zirconium titanium nickel germanide (ZrTiNi$_2$Ge$_4$) in P4mm, No. 99, at 20 GPa | HISS | volume 13.4 Å³ per atom
scandium zirconium germanide (ScZrGe) in P4/nmm, No. 129 | BEEF-vdW | volume 21.1 Å³ per atom
half-Heusler TiPtGe in F-43m, No. 216, +1.5% uniaxial strain along [110] | r²SCAN | volume 17.6 Å³ per atom
cobalt lead iodide (CoPb$_2$I$_6$) in C2/m, No. 12 | LDA | volume 35.6 Å³ per atom
rubidium zinc arsenide (RbZnAs) in P6$_3$/mmc, No. 194 | GGA-PBEsol | volume 27.7 Å³ per atom
dizirconium silicide in P6$_3$/mmc, No. 194 | PET-OMat-S (machine-learned potential) | volume 19.1 Å³ per atom [measured: Zr2Si (I4/mcm): volume = 19.39 Å³/atom (diffraction)]
Hg$_4$Mg$_2$SeTe$_5$ in Cm, No. 8 | r²SCAN | volume 33.7 Å³ per atom
La$_2$AsTe in C2/m, No. 12 | r²SCAN | volume 32.0 Å³ per atom
RbNaCdSnS$_4$ in I-4, No. 82 | LDA | volume 25.5 Å³ per atom
Hf$_4$SbC$_2$As in P-6m2, No. 187 | LDA | volume 15.9 Å³ per atom
aluminum indium niobium oxide (AlInNb$_2$O$_8$) in Cm, No. 8 | LDA | volume 12.6 Å³ per atom
zinc mercury oxide (Zn$_4$HgO$_5$) in I4/m, No. 87 | MACE-MPA-0 (machine-learned potential) | volume 11.2 Å³ per atom